Simulation summary

trigonal tellurium (P3_121)
functional: LDA
remark: without LO-TO splitting
highest Γ-point phonon frequency: 125 cm-1
experiment: highest zone-centre phonon 141 cm⁻¹ (Raman at room temperature)

MnAuNiIn (F-43m)
functional: LDA
average DOS within approximately ±0.4 eV of the Fermi level: 0.583 states/eV per atom
near-EF spin polarization: -29.18 %
maximum atom-resolved spin moment: 3.620 μ_B

epsilon-iron monosilicide, +0.8% uniaxial strain along [111]
functional: r2SCAN
theoretical minimum direct band gap: 0.339 eV
experiment: unstrained FeSi (cubic FeSi (B20), P213): smallest direct gap 0.07 eV (single crystal, 7 K, spectroscopic ellipsometry)

Au-Ag-In compound Au2AgIn2 (P3m1), +3% biaxial strain in the (0001) plane
functional: PBE+D3(BJ)
remark: doubtful
average DOS within approximately ±0.2 eV of the Fermi level: 0.368 states/eV per atom

magnesium zinc oxide MgZn5O6 (P31m), -0.75% biaxial strain in the (0001) plane
functional: rigid-ion Morse (force field)
strain energy Es: 0.754 meV atom⁻¹
mean in-plane normal stress in the tension-positive convention: -1.393 GPa

ordered In0.6Al0.4P0.4As0.6 (R3m), on the lattice of In3Ga2P2As3
functional: r2SCAN
mean distance to the closest neighbouring atom: 2.492 Å
average distance from the Al site to its 4 nearest neighbors: 2.484 Å

Sm-Mn-Cu-Ga compound SmMnCu4Ga (Pnma)
functional: PBE
ΔHf: -0.16 eV/atom

YAl5N6 (P-3m1), on the lattice of YGa5N6
functional: rSCAN
harmonic mean of the directional hole effective masses: 0.473 mₑ

Pb2HgSn2Te5 (P4mm)
functional: r2SCAN
average DOS within approximately ±0.2 eV of the Fermi level: 0.266 states/eV per atom

Li2TaNbO6 (R3)
functional: PET-OMat-S (machine-learned potential)
volume: 10.9 Å^3/atom

tantalum vanadium oxide TaVO5 (Cm)
functional: PBE
density ρ: 5.532 g/cc
mean distance to the closest neighbouring atom: 1.795 Å
a: 12.48 Å
b-axis lattice constant: 3.777 Å
c-axis length: 3.973 Å
cell angle beta (conventional cell): 90.68 deg

Co1 Ge1 Pt1 Si1 (Pm)
functional: PET-OMat-S (machine-learned potential)
volume: 14.4 Å^3/atom

Ti-Pd-Zn compound Ti2PdZn (P4/mmm)
functional: PBEsol
average DOS within approximately ±0.2 eV of the Fermi level: 1.037 states/eV per atom
Fermi-surface average of vF: 2.626 10⁵ m/s

PtNi3Al4 (R3)
functional: PBEsol
volume: 12.7 Å^3/atom

Al2PAs (R3m)
functional: WC
C13: 40.33 GPa
C33: 149.8 GPa
C44: 37.10 GPa
Poisson's ratio (Hill): 0.269
empirical Vickers hardness estimate: 6.356 GPa
aggregate compressional wave velocity VP: 6.645 km s⁻¹

GeSiS4 (I-4), -1% biaxial strain in the (001) plane
functional: PBEsol
lattice strain perpendicular to the (001) planes: 1.102 %